Compound  Space group  System  Functional  Remark  Cell volume per atom [Å^3/atom]  observed
orthorhombic LuGaO₃  Imma, no. 74  -  r²SCAN  -  10.9  -
trigonal Cd₅HgS₂Te₄  P3m1, no. 156  -  HSE  -  31.9  -
rhombohedral Ba₂CuO₂F  R3̄m, no. 166  -  GGA-PBEsol  -  21.1  -
AlP  P42/mnm  -  PET-OMAD-S (machine-learned potential)  -  21.4  -
orthorhombic Na₂PdPtP₂S₈  Fmmm, no. 69  -  SCAN+rVV10  -  22.6  -
Zr4O  Pm-3m  -  r²SCAN  -  18.9  -
tetragonal Hf₃Cu₂Zn  P4/mmm, no. 123  -  GGA-PBEsol  -  16.7  -
tetragonal Y₄MnFeZn₂C₂  I4/mmm, no. 139  -  r²SCAN  doubtful  18.5  -
P-Ti₃AlC  -  -  HSEsol  -  14.0  -
InAl4Sb5  I-4m2  -0.8% biaxial strain in the (001) plane  DFT-LDA  -  29.1  -
K3Ta2BiO9  P-3m1  +1.5% biaxial strain in the (0001) plane  r²SCAN  -  13.5  -
monoclinic ordered Mg₀.₂₅Cd₀.₂₅Hg₀.₂₅Zn₀.₂₅O  Cm, no. 8  -  PBEsol+D3(BJ)  -  13.8  -
monoclinic AuPb  P2₁/m, no. 11  -  r²SCAN  -  24.3  -
cubic Sr₃GeO₅  P4̄3m, no. 215  P = 15 GPa  HSE  -  14.6  -
Hf6CNO  P312  -  GGA-PBEsol  -  15.2  -
rhombohedral Bi₂Te₃  -  -1.2% uniaxial strain parallel to [11̄00]  r²SCAN+D4  -  35.1  unstrained Bi2Te3 (R-3m): volume = 33.87 Å³/atom (diffraction)
KScO2  P63/mmc  -  GGA-PBEsol  -  13.4  -
CsYHgBr6  P312  at 3 GPa  r²SCAN  -  34.4  -
wurtzite BP  P6₃mc, no. 186  -  GAM  -  11.5  BP (F-43m): volume = 11.77 Å³/atom (diffraction)
tetragonal GaAl₂P₃  I4̄m2, no. 119  P = 1 GPa  GGA-PBEsol  -  20.1  -
monoclinic TiSnSe₄  C2/m, no. 12  biaxially strained by +2.4% in the (100) plane  HSE06+D3(BJ)  -  23.3  -
monoclinic Y₆Cr₂InN₃  C2/m, no. 12  -  HSE  not the ground state  20.7  -
monoclinic AgAl₂O₃I  Cm, no. 8  -  GGA-PBEsol  -  15.7  -
CsNaPdH2  I4mm  -1.5% biaxial strain in the (001) plane  GGA-PBEsol  -  21.1  -